Calculated properties

Within mBEEF, AuNi₂Pd₉ [P4/mmm] (at 6 gigapascals) is found to have an electronic DOS in a window of about ±0.4 eV centered on the Fermi energy of 1.056 states/eV per atom, a spin polarization near the Fermi level of -42.35 % and a largest on-site spin moment of 1.072 μB.

Within HSE, Pt₆Sc₂B [Fm-3m] (remark: doubtful: the cell is unstable against strain in DFT) is found to have a stiffness matrix element C11 of 219.7 GPa, a stiffness matrix element C12 of 210.5 GPa and a stiffness matrix element C44 of -117.2 GPa.

Sn₂ZrO₆ [P-31m] was studied in HSE, where its calculated smallest valence-to-conduction band gap at the same k-point equals 4.968 eV.

Within r²SCAN, L21 InNi₂U (under biaxial strain of +2.4% in the (001) plane) is found to have a mean atomic volume of 17.0 Å³/atom.

AgBC₄As₄ [P-43m] was studied in r²SCAN, where its directionally averaged hole effective mass (harmonic mean) equals 2.140 m_e and its optical transition energy (median) equals 4.072 eV.

Within LDA, Y4Hf3Zr3O18 [Cm] (at 7.5 GPa) is found to have a calculated smallest valence-to-conduction band gap at the same k-point of 2.843 eV.

Within GGA-PBEsol, B20 FeSi is found to have a Voigt–Reuss–Hill shear modulus of 150.3 GPa, an E_VRH of 372.8 GPa, a stiffness matrix element C11 of 416.5 GPa, a stiffness matrix element C12 of 150.4 GPa, a stiffness matrix element C44 of 163.0 GPa and a Poisson's ratio ν_H in the Hill approximation of 0.240. In experiments on it, the shear modulus is 116.5 GPa (ultrasonic interferometry with synchrotron X-rays), the Young's modulus is 310 GPa, the C11 is 316.7 GPa (single crystal, 300 K), the C12 is 105.8 GPa (single crystal, 6.5 K, ultrasonic pulse-echo) and the C44 is 125.2 GPa (single crystal, 300 K).

Sn₂Ti₃Hf [P3m1] was studied in optB88-vdW (remark: doubtful: it includes the strain energy of another functional's geometry), where its E_f equals -0.29 eV/atom.

Within BEEF-vdW, PbCd2SSe2 [Imm2] is found to have a mean atomic volume of 32.7 Å³/atom.

Within HSE12s, AuHgNi₁₀ [C2/m] (sheared by +6.75% between the [010] and [100] axes) (remark: doubtful: the cells may be in different spin or electronic states, so their differences needn't come from the stated change) is found to have an electronic DOS in a window of about ±0.4 eV centered on the Fermi energy of 0.217 states/eV per atom, a spin polarization near the Fermi level of -3.42 % and a largest on-site spin moment of 1.027 μB.

AlScGa₂O₆ [C2/m] was studied in r²SCAN, where its m_e* equals 0.37 m_e.

Within rev-vdW-DF2, NiInLi₂F₈ [Cmmm] is found to have a largest on-site spin moment of 0.797 μB.